1. HfZrB4 [Pmma], 2 + 2 superlattice: r2SCAN meta-GGA bulk resistivity at room temperature 5.1 μΩ cm
2. ordered Cd0.8Zn0.2Te [I-4m2, tetragonal]: DFT (PBEsol) m_e* 0.06 m_e
3. MgRuCuSn [F-43m, cubic]: HSE03 (remark: without LO-TO splitting) highest phonon wavenumber at q = 0 (without LO–TO splitting) 272 cm-1
4. ZrNbCr4 [F-43m, cubic]: HSE06 hybrid DFT (remark: without LO-TO splitting) highest phonon wavenumber at q = 0 (without LO–TO splitting) 383 cm-1
5. BaSrAg2As2 [P-3m1]: TASK harmonic average of the effective mass of holes over crystal directions 0.105 m_e
6. Nb2CoPd3 [C2, monoclinic]: PET-OMat-S (machine-learned potential) polycrystalline shear wave velocity 2.451 km/s, θ_D^el 329.6 K
7. Ti5WAu2 [P-4m2, tetragonal]: DFT (PBEsol) E_form -0.33 eV atom⁻¹
8. Hf2NiAl3 [R-3m]: DFT-LDA E_form -0.55 eV atom⁻¹
9. Ta5VC6 [P-3m1, trigonal]: PET-OMat-S (machine-learned potential) lowest zone-center optical phonon frequency (negative if imaginary) 72.14 cm-1
10. Ba2SrAs2 [P-3m1], +1.5% biaxial strain in the (0001) plane: PET-OMAD-S (machine-learned potential) E_strain 3.282 meV/atom, half-trace of the in-plane stress tensor (compression negative) 0.986 GPa
11. Be8SeO7 [P3m1, trigonal]: DFT (PBEsol) mean clamped-ion dielectric constant 3.762, directionally averaged lattice thermal conductivity κ_L at room temperature 20.58 W m-1 K-1, phonon thermal conductivity perpendicular to the c-axis at room temperature 18.43 W m-1 K-1, lattice thermal conductivity κ_L along c at room temperature 24.89 W m-1 K-1, mean κ_lat of the monoisotopic crystal at room temperature 21.19 W m-1 K-1, long-wavelength refractive index n_∞ averaged over polarisation directions 1.940
12. Ti2NbSn [Fm-3m, cubic]: r2SCAN meta-GGA DOS near E_F (about ±0.2 eV) 0.738 states/eV per atom, ⟨v_F⟩ 3.436 10⁵ m/s, free-carrier plasma energy averaged over all directions 3.813 eV, ρ_0λ averaged over transport directions 12.01 10⁻¹⁶ Ω m²
13. FeRhCo4 [Amm2]: DFT (PBEsol) volumetric mass density 9.769 g/cm³, ⟨d_NN⟩ 2.485 angstrom, a 4.072 angstrom, b-axis length 7.573 angstrom, c lattice constant 4.349 angstrom, ⟨d_NN⟩ (Co site, 12-fold coordination) 2.506 angstrom
14. Zr4AgSnC2 [P-6m2, hexagonal]: MACE-MPA-0 (machine-learned potential) lowest zone-center optical phonon frequency (negative if imaginary) 56.36 cm-1
15. ordered ZrSi0.5Ge0.5 [Pmn21, orthorhombic]: HSE03 calculated electronic band gap 0.00 eV
16. HfIn3N4 [Pm-3m], +1.6% biaxial strain in the (110) plane: DFT (PBEsol) lowest zone-center optical phonon frequency (negative if imaginary) 47.78 cm-1
17. niobium hemicarbide (Nb2C) [P-3m1, trigonal], +1.6% (10-10) biaxial strain: HSE06 hybrid DFT (remark: without LO-TO splitting) highest phonon wavenumber at q = 0 (without LO–TO splitting) 651 cm-1
18. Nb5WSn2 [P-4m2, tetragonal]: DFT (PBEsol) (remark: doubtful) ab-plane electron-phonon resistivity at room temperature 149.4 μΩ cm, phonon resistivity ρ_ph parallel to c at room temperature 184.8 μΩ cm, λ 1.133, conduction-electron mean free path at room temperature 1.119 nm
19. ordered Y2S2Te0.5Se0.5 [C2/m, monoclinic]: HISS+SOC calculated minimum direct band gap 3.130 eV
20. Ga [R-3m]: PET-OMat-S (machine-learned potential) (remark: without LO-TO splitting) highest phonon wavenumber at q = 0 (without LO–TO splitting) 249 cm-1; vs expt.: Ga (Cmce): highest zone-centre phonon 246 cm⁻¹ (Raman scattering)
21. TiNbVW [F-43m, cubic], (001) biaxial strain, ε_∥ = +1.5%, ε_⊥ = 0: vdW-DF3-opt2 lowest zone-center optical phonon frequency (negative if imaginary) 152.0 cm-1
22. Ta2W5 [I4/mmm]: PET-MAD-S 1.6 (machine-learned potential) (remark: without LO-TO splitting) highest phonon wavenumber at q = 0 (without LO–TO splitting) 194 cm-1
23. LaLuH4 [P4/nmm], 2 + 2 superlattice: r2SCAN meta-GGA bulk resistivity at room temperature 22.3 μΩ cm
24. NbTiMo4 [Cmmm, orthorhombic]: optB88-vdW DOS near E_F (about ±0.2 eV) 0.591 states/eV per atom
25. Li2ZnGeTe4 [I-4, tetragonal]: r2SCAN meta-GGA (remark: without LO-TO splitting) highest phonon wavenumber at q = 0 (without LO–TO splitting) 332 cm-1
26. K4Ca2Cd2BiSb3 [Fmm2]: HISS calculated electronic band gap 1.31 eV
27. ordered CaZn2Al1.5Ga0.5 [C222, orthorhombic]: r2SCAN meta-GGA E_form -0.35 eV atom⁻¹
28. PbHgSn2Se4 [Pmmm, orthorhombic]: MACE-MPA-0 (machine-learned potential) lowest zone-center optical phonon frequency (negative if imaginary) -38.10 cm-1
29. Ta2VN3 [P-62c, hexagonal]: PET-OMat-S (machine-learned potential) (remark: without LO-TO splitting) highest phonon wavenumber at q = 0 (without LO–TO splitting) 725 cm-1
30. LaIn2BiTe4 [P2/m, monoclinic], +2.4% (001) biaxial strain: r2SCAN meta-GGA (remark: without LO-TO splitting) highest phonon wavenumber at q = 0 (without LO–TO splitting) 127 cm-1
31. YMgLa2 [Fm-3m, cubic]: optB88-vdW E_form 0.02 eV atom⁻¹
32. Mg2Y3Lu [P4/mmm]: r2SCAN+rVV10 (remark: doubtful: it includes the strain energy of another functional's geometry) E_form -0.06 eV atom⁻¹